Simulation summary

According to GGA-PBEsol, a (110)-oriented slab of GaAlN2 (slab thickness ca. 10 Å, Miller indices {100} referred to the underlying cubic lattice) has an ionisation energy of 4.40 eV. According to PET-OMAD-S (machine-learned potential), a 2D slab of hafnium(IV) telluride (HfTe2) (P-3m1) (1-layer slab) (remark: doubtful: it includes the strain energy of another functional's geometry) has an E_f of -0.81 eV/atom. According to GGA-PBEsol, a substitutional Sn impurity at the In site (SnIn) (4-fold site) in InAlO3 (Cm) (x_Sn = 25%) has a unit cell dimension a of 12.08 Å, a b lattice parameter of 3.136 Å, a c lattice constant of 5.963 Å, an average distance from the dopant site to its 4 nearest neighbors of 2.054 Å and a relative change in mean atomic volume of 0.638 %. According to GGA-PBEsol, the (11-20) surface of PbCdSSe (R3m) (4.2 Å film) has a mean nearest-neighbor separation of 2.568 Å, a z_max − z_min of the slab's atomic positions of 2.168 Å and a minimum interatomic distance of 2.470 Å. At the PET-OMAD-S (machine-learned potential) level, titanium(IV) carbide (TiC) (P63/mmc) shows a V/N of 12.0 Å^3/atom. In experiments on TiC (Fm-3m), the volume is 10.13 Å³/atom (diffraction). At the GGA-PBE level, a (100) slab of In2AlN3 (Cmc21) (5.1 Å thick film) shows an electron affinity (EA) of 4.46 eV. At the optB88-vdW level, a neutral Y monovacancy (VY) in ScInYGaN4 (P2/m) (32-atom supercell, referenced to the pure elements) (remark: doubtful: it includes the strain energy of another functional's geometry) shows a formation energy E_f of 7.93 eV. According to WC, neutral interstitial Cu (Cu_{i}) in SrCuSb (P63/mmc) (24-atom host supercell) (remark: doubtful) has a density of states within about 0.4 eV of the Fermi energy of 0.206 states/eV per atom. According to PBE+D3(BJ), Sb2SeS2 (Pnma) has a V/N of 24.3 Å^3/atom. According to revTPSS, FeSi-type chromium monosilicide has a density of states within about 0.4 eV of the Fermi energy of 0.975 states/eV per atom. According to GGA-PBE, a (110) slab of aluminium antimonide (AlSb) (F-43m) (19.6 Å thick film) has a calculated smallest valence-to-conduction band gap at the same k-point of 1.251 eV. As measured, bulk AlSb (zincblende, F-43m) has a smallest direct gap of 2.3 eV (0 K, at zone centre). According to LDA, a (11-20) slab of lithium bismuthate (LiBiO3) (R-3c) (5.5 Å thick film) has an electron affinity (EA) of 6.90 eV. At the WC level, a substitutional K impurity at the Na site (KNa) in elpasolite Cs2NaInF6 (site fraction 1/4) (remark: doubtful: it includes the strain energy of another functional's geometry) shows a substitutional energy of 0.12 eV. At the PET-OMAD-S (machine-learned potential) level, PbSnSe2 (Pmm2) shows a highest Γ-point phonon frequency of the simulation cell of 137.9 cm⁻¹. At the r²SCAN level, a substitutional P impurity at the N site (PN) in TaMoN (P4/nmm) (site fraction 1/8) shows a density of states within about 0.4 eV of the Fermi energy of 0.264 states/eV per atom. At the GGA-PBE level, Si substituting for Al in Nb2AlC MAX phase (P63/mmc) (under -0.75% of biaxial strain in the (0001) plane (on the ordered crystal's own axes), 1 in 8) shows a density of states within about 0.4 eV of the Fermi energy of 0.368 states/eV per atom. According to PBE+D3(BJ), a 2D slab of InGaSSe (P3m1) (2-layer-thick film) (remark: doubtful) has an electron affinity (EA) of 4.99 eV. According to LDA, a (11-20) slab of Li5Cl3Br2 (R-3m) (3.6 Å thick film) has a mean nearest-neighbor separation of 2.296 Å, a z_max − z_min of the slab's atomic positions of 2.284 Å and a minimum interatomic distance of 2.260 Å. According to r²SCAN, a (010) slab of CaZrSi2 (Amm2) (4.1 Å thick film) has a workfunction of 3.62 eV. At the GGA-PBEsol level, the (100) surface of HfTa2O6 (I4/mmm) (7.1 Å film) (remark: doubtful) shows a density of states within about 0.2 eV of the Fermi energy of 0.170 states/eV per atom. At the PBE+D3(BJ) level, a 2D slab of SnSSe (C2/m) (1-layer slab) shows an energy of cleavage of 0.33 J m⁻². At the MACE-MPA-0 (machine-learned potential) level, neutral Nb on the Si site (NbSi) (site 1 of 2) in TaNbSi2C4 (P3m1) (32-atom supercell, referenced to the pure elements) shows a formation energy E_f of 0.58 eV. At the rSCAN level, NbS2 (P-3m1) shows a density of states within about 0.2 eV of the Fermi energy of 0.522 states/eV per atom and a mean Fermi velocity ⟨vF⟩ of 5.009 10⁵ m/s. At the PET-OMat-S (machine-learned potential) level, a substitutional As impurity at the Te site (AsTe) (next to 3 Ti) in TiMoSe2Te2 (P3m1) (site fraction 1/8) (remark: doubtful: it includes the strain energy of another functional's geometry) shows a substitutional energy of 0.97 eV. At the PBE+D3(BJ) level, a (100) slab of Ga3AsSb2 (I-4m2) (6.3 Å thick film) (remark: doubtful: it includes the strain energy of another functional's geometry) shows a specific surface energy of 0.73 J m⁻². At the MACE-MPA-0 (machine-learned potential) level, LiGaO2 (P4/mmm) shows a B0 of 171 GPa. At the GGA-PBEsol level, a sheet of alpha-GeSe (Pnma) (3 layers) shows an electron affinity (EA) of 3.70 eV. When GeSe (Pnma) is measured, the electron affinity is 4.27 eV (ionisation energy less the band gap). According to r2SCAN+D3(BJ), BiSbSe3 (R3m) (remark: doubtful: it includes the strain energy of another functional's geometry) has an E_f of -0.35 eV/atom. At the GGA-PBEsol level, HfWC (P3m1) shows an E_f of -0.47 eV/atom. According to r²SCAN, neutral Ru on the Ti site (RuTi) (site 2 of 2) in Ti2TaNbRu4 (P4/mmm) (32-atom supercell, referenced to the pure elements) (remark: doubtful: it includes the strain energy of another functional's geometry) has a formation energy E_f of 1.44 eV. According to PET-OMAD-S (machine-learned potential), WZr2MoSe8 (Pmm2) (remark: doubtful: it includes the strain energy of another functional's geometry) has an E_f of -0.85 eV/atom. According to TASK, Mg3Cd5Zn2S6Se4 (P1) has an electron band mass of 0.25 mₑ.